DFT results

Cs2C9 [P6/mmm]; r²SCAN+rVV10; heat of formation 0.0 eV per atom
Cu2SiS3 [Imm2], ISPIN = 1; r²SCAN; heat of formation -0.5 eV per atom
NdTiSbO6 [P-1]; r²SCAN; heat of formation -2.8 eV per atom
Cs2Li5Sb2 [P-3m1]; r²SCAN+rVV10; heat of formation -0.6 eV per atom
Ti3Fe2Co4GaGe2 [P3m1]; r²SCAN; heat of formation -0.4 eV per atom
KAg3Ru2(SO4)6 [P-1]; r²SCAN; heat of formation -1.2 eV per atom
TlPbY15Ni15O56 [C2]; r²SCAN+U; heat of formation -2.1 eV per atom
ZnScGaO4 [P2/m]; HSE06; heat of formation -2.5 eV per atom
Ag23InBAs7S32 [Cm]; r²SCANh; heat of formation -0.2 eV per atom
Rb2NaInAs2 [Ibam]; r²SCAN+rVV10; heat of formation -0.7 eV per atom
Gd2CrSiO8 [I-4]; r²SCAN; heat of formation -3.0 eV per atom
KAg2Au3 [P6/mmm]; r²SCAN; heat of formation -0.2 eV per atom
Ni11Au6Si [P-3]; r²SCAN; heat of formation 0.0 eV per atom
Fe4CoAs4 [I4/m]; r²SCAN; heat of formation -0.1 eV per atom
TlCa2Mo2ReO12 [P2/c]; r²SCAN; heat of formation -2.4 eV per atom
Ni4(NO2)(NO3)7 [P1]; r²SCAN+U+rVV10; heat of formation -0.6 eV per atom
Cs10Si4Te3 [P1]; r²SCAN; heat of formation -0.7 eV per atom
magnesium aluminate (MgAl2O4) [Cm]; r²SCAN; heat of formation -3.2 eV per atom; vs measured: MgAl2O4 (Fd-3m): formation enthalpy -2299 kJ/mol (298 K, NIST-JANAF thermochemical tables)
Ni5Si [Cmmm]; r²SCAN; heat of formation -0.3 eV per atom
KMo2O5 [Pnma]; r²SCAN; heat of formation -2.1 eV per atom
TlAsTeO6 [Imma]; r²SCAN; heat of formation -1.1 eV per atom
Pd29Tl7 [Pmm2]; r²SCAN; heat of formation -0.2 eV per atom
Sc3Se3S [I4132]; r²SCAN; heat of formation -2.0 eV per atom
Ca2Sm3Pt3 [P6_3/mcm]; r²SCAN; heat of formation -1.0 eV per atom